* ordered In0.8Ga0.2P [R3m, #160]: PET-OMat-S (machine-learned potential) formation energy -0.25 eV per atom
* Li2MnFeV2O8 [C2/m, #12]: LDA (remark: doubtful: it includes the strain energy of another functional's geometry) formation energy -2.42 eV per atom
* In3AlGa2Se6, 2D slab: GGA-PBE formation energy -0.56 eV per atom
* PtHg2GaPb2 [R-3m, #166]: GGA-PBE formation energy -0.05 eV per atom
* ordered Ta0.5Nb0.5P [Pc, #7]: PW91 (remark: doubtful: it includes the strain energy of another functional's geometry) formation energy -0.99 eV per atom
* BiSbS3 [C2/m, #12], 2D slab, 1-layer: PET-OMAD-S+D3(BJ) (machine-learned potential) formation energy -0.35 eV per atom
* corundum-type In2O3 [R-3c, #167]: GGA-PBEsol formation energy -1.61 eV per atom [measured: formation enthalpy -925.92 kJ/mol (α, 298 K)]
* MgAl [R-3m]: MACE-MPA-0 (machine-learned potential) formation energy 0.03 eV per atom
* Ni3Si [Pm-3m, #221]: RPBE (remark: doubtful: it includes the strain energy of another functional's geometry) formation energy -0.39 eV per atom [measured: formation enthalpy -35.5 kcal/mol (β', cubic)]
* B11 TiCu: PET-OMAD-S (machine-learned potential) formation energy -0.16 eV per atom [measured: formation enthalpy -19.2 kJ/mol (powder, high-temperature calorimetry)]
* TiNbB4 [Immm]: r²SCAN (remark: doubtful: it includes the strain energy of another functional's geometry) formation energy -0.95 eV per atom
* baddeleyite-type NbNO [P21/c]: GGA-PBEsol formation energy -1.92 eV per atom
* ordered Hf0.5Zr0.5PCl [Pm, #6]: LDA (remark: doubtful: it includes the strain energy of another functional's geometry) formation energy -1.22 eV per atom
* TaMoS4 [C2/m, #12]: rev-vdW-DF2 (remark: doubtful: it includes the strain energy of another functional's geometry) formation energy -1.11 eV per atom
* MgIn3 [I4/mmm, #139]: GGA-PBE formation energy -0.04 eV per atom
* BaSrHf2O6 [Imm2]: r²SCAN formation energy -3.64 eV per atom
* Ta2WMo2 [Fmmm, #69]: PET-OMat-S (machine-learned potential) formation energy -0.08 eV per atom
* SrBiO2Cl [Cmcm, #63]: r²SCAN (remark: doubtful: it includes the strain energy of another functional's geometry) formation energy -2.22 eV per atom
* Zr2CN [P4/mmm, #123]: GGA-PBEsol formation energy -1.48 eV per atom
* CdMg3Zn2Se6 [P3m1, #156]: vdW-DF-cx formation energy -0.93 eV per atom
* HfTaSe4 [P2/m, #10], 2D slab, 1-layer: LDA (remark: doubtful: it includes the strain energy of another functional's geometry) formation energy -0.98 eV per atom
* ZrPtSe4, 2D slab: PET-OMat-S (machine-learned potential) formation energy -0.81 eV per atom
* Cu2Al3 [P-3m1, #164]: r²SCAN (remark: doubtful: it includes the strain energy of another functional's geometry) formation energy -0.19 eV per atom
* ordered VTa0.5Nb0.5O4 [C222, #21]: GGA-PBEsol formation energy -2.60 eV per atom
* TiGaSb [Fdd2, #43]: rev-vdW-DF2 (remark: doubtful: it includes the strain energy of another functional's geometry) formation energy -0.29 eV per atom
* ordered GeS0.5Se0.5 [P2_1/m, #11], 2D slab, 1-layer: GGA-PBE (remark: doubtful: it includes the strain energy of another functional's geometry) formation energy -0.22 eV per atom
* ordered Mg0.5Zn1.5SnO4 [R-3m, #166]: GGA-PBE formation energy -1.60 eV per atom
* ordered In0.4Al0.6P [Imm2, #44]: r²SCAN (remark: doubtful: it includes the strain energy of another functional's geometry) formation energy -0.59 eV per atom
* Cu3Pt [Pm-3m]: GGA-PBE formation energy -0.14 eV per atom [measured: formation enthalpy -43.19 kJ/mol, or -0.1119 eV/atom (powder, direct synthesis calorimetry)]
* NbMoCr2N2 [P4mm, #99]: LDA (remark: doubtful: it includes the strain energy of another functional's geometry) formation energy -0.91 eV per atom
* alpha-cristobalite GeO2: GGA-PBEsol formation energy -1.67 eV per atom [measured: GeO2 (phase not stated): formation enthalpy -2.004 eV/atom (298 K)]
* Rb2Sn2O3 [R-3m]: LDA formation energy -1.65 eV per atom